First-principles data

According to PET-OMat-S+D3(BJ) (machine-learned potential), KSrHfBiO6 [F-43m] (-0.75% biaxial strain in the (111) plane) has a volume per atom of 14 A^3/atom.
According to r2SCAN meta-GGA, delafossite AlAuO$_{2}$ [R$\bar{3}$m, No. 166] (at 1.5 GPa) (remark: doubtful) has an electronic density of states near the Fermi level (within about 0.2 eV) of 0.030 states/eV per atom.
According to PET-MAD-S 1.6 (machine-learned potential), InGaAl4N6 [Cm] (remark: without LO-TO splitting) has a highest-frequency Γ mode without LO–TO splitting of 815 1/cm.
According to PBE+U, monoclinic ReCr$_{6}$Ca$_{4}$O$_{16}$ [C2, No. 5] has a maximum spin magnetic moment on a single atom of 3.640 μ_B.
At the r2SCAN meta-GGA level, tetragonal CuZrSi$_{2}$ [P4/nmm, No. 129] ((001) biaxial strain, ε = -1%) shows a cell parameter a of 3.651 Å, a cell length c of 9.192 Å, a ρ$_{calc}$ of 5.719 g cm⁻³, a nearest-neighbor distance averaged over all atoms of 2.521 Å, a minimum first-shell coordination distance d$_{min}$ of Cu of 2.382 Å and a longest Cu–neighbour distance in the first coordination sphere of 2.581 Å.
According to LAK, V$_{2}$LiO$_{4}$ spinel has an electronic density of states near the Fermi level (within about 0.4 eV) of 0.274 states/eV per atom, a spin polarisation of the electronic states near the Fermi level of 96.88 % and a maximum spin magnetic moment on a single atom of 1.425 μ_B.
According to DFT (PBEsol), CsSnI2Br perovskite [P4/mmm] (+1.5% uniaxial strain along [100], other dimensions held) has a strain energy of 1.261 meV per atom and an applied uniaxial stress (σ > 0 for tension) of 0.641 GPa.
At the RPBE level, tetragonal Sr$_{2}$SbF [P4/mmm, No. 123] shows a bulk modulus B of 37 GPa.
According to DFT (PBE), rhombohedral ordered HgSe$_{0.4}$Te$_{0.6}$ [R3m, No. 160] ((001) biaxial strain, ε = +2%) has a volume per atom of 35 A^3/atom.
According to PBE+D4, In3PAsSb [Cm] has a Debye temperature from elastic constants of 230.8 K.
At the DFT (PBE) level, BaSrFeBiO6 [F-43m] (remark: not the ground state; doubtful) shows an electronic density of states near the Fermi level (within about 0.2 eV) of 0.040 states/eV per atom and a spin polarisation of the electronic states near the Fermi level of 34.12 %.
According to PET-OMat-S (machine-learned potential), orthorhombic Ni$_{2}$Fe$_{3}$ [Fmmm, No. 69] has a lowest Γ-point phonon frequency excluding acoustic modes (imaginary reported as negative) of 91.82 1/cm.
According to DFT (PBEsol), hexagonal LaSr [P$\bar{6}$m2, No. 187] has a ρ$_{calc}$ of 4.543 g cm⁻³, a nearest-neighbor distance averaged over all atoms of 3.855 Å, a cell parameter a of 3.855 Å, a cell length c of 6.434 Å and a minimum distance from La to any other atom of 3.855 Å.
At the DFT (PBE) level, monoclinic InCu$_{2}$ScO$_{4}$ [P2/m, No. 10] (+1% biaxial strain parallel to (001), zero out-of-plane strain) shows a nearest-neighbor distance averaged over all atoms of 1.937 Å, a minimum first-shell coordination distance d$_{min}$ of In of 2.211 Å and a longest In–neighbour distance in the first coordination sphere of 2.246 Å.
At the DFT (PBEsol) level, InGaSeTe [Cm] shows a volume per atom of 25 A^3/atom.
Experimentally, unstrained OsCaBa2O6 (Fm-3m) has a volume of 14.60 Å³/atom (diffraction). At the revPBE level, cubic OsCaBa$_{2}$O$_{6}$ [Fm$\bar{3}$m, No. 225] ((111) biaxial strain, ε = +2.25%) shows a volume per atom of 16 A^3/atom.